formula & space group & theory & volume [Å³ per atom] & expt. \\
\hline
anti-CdI2-type Ti2O & P-3m1 & MACE-MPA-0 (machine-learned potential) & 12 & - \\
NaCl-type lithium iodide & - & PET-MAD-S 1.6+D3(BJ) (machine-learned potential) & 26 & volume 27.00 Å³/atom (diffraction) \\
L10 AgAu & P4/mmm & WC & 17 & - \\
Ru4CuAg3 & R-3m & GGA-PBE & 15 & - \\
SnZrHf$_2$Pb$_4$O$_{12}$ & Amm2, #38 & r2SCAN meta-GGA & 14 & - \\
CsTlI2 & P-3m1 & PET-OMAD-S (machine-learned potential) & 47 & - \\
CdHgSSe & P3m1 & PET-OMAD-S (machine-learned potential) & 27 & - \\
ordered In$_{0.5}$Ga$_{0.5}$Sb & Pmn2$_1$, #31 & PET-OMat-S (machine-learned potential) & 33 & - \\
Li$_4$As$_3$PSe$_8$ & Cm, #8 & GGA-PBEsol & 20 & - \\
ordered CsBr$_{0.5}$Cl$_{0.5}$ & P4/mmm, #123 & r2SCAN meta-GGA & 38 & - \\
AlGaPAs & Pmc21 & GFN1-xTB (tight binding) & 22 & - \\
WC-type niobium nitride & - & GGA-PBE & 11 & volume 10.44 Å³/atom (diffraction) \\